Simulation summary

WC-type niobium mononitride, +3% shear strain between [0001] and [11-20] / PBEsol / mean density of states in a window of roughly ±0.2 eV centred on E_F: 0.128 states/eV per atom / strain energy: 7.004 meV per atom / tangential stress: 7.016 GPa
O3PbRh in P6_3/mmc, no. 194, on the lattice of BaRhO3 / r2SCAN / mean density of states in a window of roughly ±0.2 eV centred on E_F: 0.543 states/eV per atom
Co2Ni5Ru2 in C2/m, no. 12 / BEEF-vdW / mean density of states in a window of roughly ±0.2 eV centred on E_F: 1.342 states/eV per atom / spin polarization near E_F: -11.27 % / maximum local spin moment: 1.327 μB
SiTe2 (silicon ditelluride) in I4/mcm, no. 140, at 1.5 GPa / SCAN / mean density of states in a window of roughly ±0.2 eV centred on E_F: 0.344 states/eV per atom
MnP-type palladium monogermanide / BEEF-vdW / mean density of states in a window of roughly ±0.2 eV centred on E_F: 0.282 states/eV per atom
Al4Rh2Ru in R3m, no. 160 / HISS (remark: doubtful: the average over energy may be far from the value at the Fermi level itself, and can even change the other way) / mean density of states in a window of roughly ±0.2 eV centred on E_F: 0.410 states/eV per atom
Ru3NiAl4 in Cmmm, +1.6% uniaxial strain along [001] / BLYP / mean density of states in a window of roughly ±0.2 eV centred on E_F: 0.487 states/eV per atom
Al4As3InN2 in R3m, no. 160 / LDA / mean density of states in a window of roughly ±0.2 eV centred on E_F: 0.097 states/eV per atom
SrCoZnGa2 in P4/mmm / HSE06 / mean density of states in a window of roughly ±0.2 eV centred on E_F: 0.537 states/eV per atom
ErOSn in P4/nmm, no. 129 / TASK / mean density of states in a window of roughly ±0.2 eV centred on E_F: 1.839 states/eV per atom / spin polarization near E_F: -85.83 % / maximum local spin moment: 2.706 μB
Mn3Sn in Pm-3m, no. 221 / TM (remark: not the ground state) / mean density of states in a window of roughly ±0.2 eV centred on E_F: 1.120 states/eV per atom / average Fermi velocity: 1.510 10⁵ m/s / spin polarization near E_F: -50.55 % / maximum local spin moment: 2.286 μB; vs lab value: Mn3Sn (hexagonal, AB-stacked breathing kagome, P63/mmc): ordered moment 3 μB (for Mn, neutron diffraction)
CuGe2La2Ni in P-6m2, no. 187, +2% biaxial strain in the (0001) plane / BEEF-vdW / mean density of states in a window of roughly ±0.2 eV centred on E_F: 0.887 states/eV per atom
CoIr2Ti4 in R-3m, no. 166 / PBEsol / mean density of states in a window of roughly ±0.2 eV centred on E_F: 0.876 states/eV per atom / spin polarization near E_F: 22.05 % / maximum local spin moment: 0.456 μB
Al3BN2P2 in P3m1, no. 156 / LAK / mean density of states in a window of roughly ±0.2 eV centred on E_F: 0.018 states/eV per atom
Ti6CoS2 in P-62m / r2SCAN-L / mean density of states in a window of roughly ±0.2 eV centred on E_F: 0.656 states/eV per atom
Ba2Cu2BiSbF2 in P4mm / PBEsol / mean density of states in a window of roughly ±0.2 eV centred on E_F: 0.347 states/eV per atom
AsP3 in R3m, no. 160, -2.25% biaxial strain in the (0001) plane, other dimensions held / r2SCAN+D3(BJ) / mean density of states in a window of roughly ±0.2 eV centred on E_F: 0.201 states/eV per atom / average Fermi velocity: 6.355 10⁵ m/s / mean in-plane normal stress in the tension-positive convention: -4.753 GPa
NbWCN in Pm / PBEsol / mean density of states in a window of roughly ±0.2 eV centred on E_F: 0.300 states/eV per atom
BiP2SbTe6 in Cm, no. 8 / vdW-DF3-opt1 / mean density of states in a window of roughly ±0.2 eV centred on E_F: 0.079 states/eV per atom
CuH6Pb in R-3m, no. 166 / vdW-DF-cx / mean density of states in a window of roughly ±0.2 eV centred on E_F: 0.170 states/eV per atom
Al6Cu3Ru in P3m1, no. 156, +1.2% shear strain between [1-100] and [0001] / HSE06 / mean density of states in a window of roughly ±0.2 eV centred on E_F: 0.168 states/eV per atom / strain energy: 0.522 meV per atom / tangential stress: 0.916 GPa
Se2Zr3 in I4/mmm, no. 139, at 1.5 GPa / GFN1-xTB (tight binding) / mean density of states in a window of roughly ±0.2 eV centred on E_F: 3.148 states/eV per atom
C15 Cr2Nb in Fd-3m, no. 227, at 3 GPa / PBEsol / mean density of states in a window of roughly ±0.2 eV centred on E_F: 1.165 states/eV per atom
ScIr2In in Fm-3m / v2-sregTM / mean density of states in a window of roughly ±0.2 eV centred on E_F: 0.187 states/eV per atom / average Fermi velocity: 4.275 10⁵ m/s